Calculated properties

[MACE-MPA-0 (machine-learned potential)] La3BiO4Cl4 (space group I4mm, #107): mean atomic volume = 19.8 Å³ per atom
[DFT (PBE)] ScNi2 (space group Fd-3m): mean atomic volume = 13.8 Å³ per atom; vs experiment: volume = 13.84 Å³/atom (diffraction)
[PET-MAD-S 1.6 (machine-learned potential)] InAu2Sb3 (space group Imm2): mean atomic volume = 28.0 Å³ per atom
[EAM (force field)] Co3Pd2Ni2 (space group R3m, #160), ε_biax = +0.8% in the (0001) plane: mean atomic volume = 12.5 Å³ per atom
[DFT (PBE)] Sr2SnTiO6 (space group I4/m, #87): mean atomic volume = 13.2 Å³ per atom
[AM05] S (space group Pm-3m, #221): mean atomic volume = 16.3 Å³ per atom; vs experiment: S (Fddd): volume = 25.32 Å³/atom (diffraction)
[MACE-MPA-0 (machine-learned potential)] Li4TaBiV2O12 (space group R3), +1.6% biaxial strain in the (0001) plane: mean atomic volume = 10.8 Å³ per atom
[revTPSS] In4SbAs3 (space group P-43m, #215): mean atomic volume = 30.2 Å³ per atom
[CHGNet 0.3.0+D3(BJ) (machine-learned potential)] BaSrTi2O6 (space group Amm2, #38), ε_biax = -0.5% in the (010) plane: mean atomic volume = 12.5 Å³ per atom
[PET-OMAD-S (machine-learned potential)] TaNbSe3 (space group P2_1/m, #11), +1.5% [010] uniaxial strain: mean atomic volume = 19.7 Å³ per atom
[DFT (PBEsol)] Cs2MgS2O6 (space group R-3m): mean atomic volume = 16.6 Å³ per atom
[rSCAN] Ti2N2O (space group Cmc2_1, #36), ε_biax = -1% in the (100) plane: mean atomic volume = 16.2 Å³ per atom
[MACE-MPA-0 (machine-learned potential)] SiO2 (space group P6422): mean atomic volume = 14.0 Å³ per atom; vs experiment: volume = 13.23 Å³/atom (diffraction)
[r²SCAN+D3(BJ)-ATM+SOC] GaAl2Sb3 (space group P3m1, #156), ε_biax = +0.8% in the (10-10) plane: mean atomic volume = 29.2 Å³ per atom
[DFT (PBE)] Y2Sc3InN6 (space group Cm, #8), ε_biax = -2.4% in the (001) plane: mean atomic volume = 12.4 Å³ per atom
[DFT-LDA] GeSe (space group P63mc): mean atomic volume = 26.7 Å³ per atom; vs experiment: GeSe (Pnma): volume = 22.91 Å³/atom (diffraction)
[DFT-LDA] In4PAs2Sb (space group Pmm2, #25), ε_biax = +2.4% in the (001) plane: mean atomic volume = 28.9 Å³ per atom
[DFT (PBE)] Hf3NbSe8 (space group Pm-3m, #221), under 4.5 GPa: mean atomic volume = 22.1 Å³ per atom
[rev-vdW-DF2] AlB2N3 (space group P3m1, #156): mean atomic volume = 8.8 Å³ per atom
[DFT (PBEsol)] GeSi7 (space group Amm2), +1% biaxial strain in the (100) plane: mean atomic volume = 20.8 Å³ per atom
[DFT (PBEsol)] In2AlNSb2 (space group I-4m2): mean atomic volume = 25.4 Å³ per atom
[PBE+D3(BJ)] Bi2OSBr2 (space group P-4m2, #115): mean atomic volume = 23.4 Å³ per atom
[DFT (PBEsol)] In3GaP4 (space group R3m, #160), +3% [0001] uniaxial strain: mean atomic volume = 24.5 Å³ per atom
[DFT (PBE)] TiTaAl6 (space group P4/mmm, #123), ε_biax = -0.5% in the (001) plane: mean atomic volume = 15.8 Å³ per atom
[DFT (PBEsol)] ZrTiO4 (space group P-4m2, #115): mean atomic volume = 10.4 Å³ per atom
[DFT (PBE)] BaSi6N8 (space group Imm2), -0.5% biaxial strain in the (100) plane: mean atomic volume = 12.1 Å³ per atom
[EAM (force field)] CoPtNi2 (space group P2/m, #10): mean atomic volume = 11.6 Å³ per atom
[GFN1-xTB (tight binding)] CuPt-ordered In2PAs (space group R3m, #160), ε_biax = +1% in the (0001) plane: mean atomic volume = 27.5 Å³ per atom
[SevenNet-0 (machine-learned potential)] cubic Y2O3 (space group Ia-3, #206): mean atomic volume = 15.3 Å³ per atom; vs experiment: volume = 14.89 Å³/atom (diffraction)
[LAK] In3GaPAs3 (space group Pmm2, #25), -0.75% [100] uniaxial strain: mean atomic volume = 27.4 Å³ per atom
[DFT-LDA] Ti6InPb (space group P-6m2), -1% biaxial strain in the (11-20) plane: mean atomic volume = 16.9 Å³ per atom
[DFT (PBEsol)] MnSe (space group P6_3/mmc, #194), ε_biax = +3.6% in the (11-20) plane (remark: not the ground state): mean atomic volume = 18.2 Å³ per atom; vs experiment: unstrained MnSe (P63mc): volume = 24.70 Å³/atom (diffraction)